Computed values

Ca2PbO4 [Pbam] was studied in HSE06, where its calculated Eg^dir equals 3.12 eV, its calculated E_gap with SO coupling equals 2.88 eV, its crystal density equals 6.06 g/cc and its signed distance to the hull of all other phases (positive above) equals -34 meV per atom. Experimentally, it has a band gap of 2.94 eV (orthorhombic, powder).

SrCaGe [Pnma] was studied in HSE06, where its calculated Eg^dir equals 0.86 eV.

rhombohedral BaTi₂SnO₆ [R3m] was studied in HSE06, where its calculated Eg^dir equals 2.77 eV.

orthorhombic La₃InO₆ [Cmc2₁] was studied in HSE06, where its calculated Eg^dir equals 4.41 eV.

rhombohedral Ba₂CuSbI₂ [R3m] was studied in r2SCAN+rVV10, where its calculated Eg^dir equals 1.24 eV.

Within HSE06, rhombohedral Pb₂TmSbO₆ [R3̄] (remark: 4f levels left out) is found to have a calculated Eg^dir of 3.98 eV.

rhombohedral LiSbO₃ [R3c] was studied in HSE06, where its calculated Eg^dir equals 3.89 eV.

triclinic In₂(NO₂)Cl₅ [P1] was studied in HSE06, where its calculated Eg^dir equals 4.52 eV.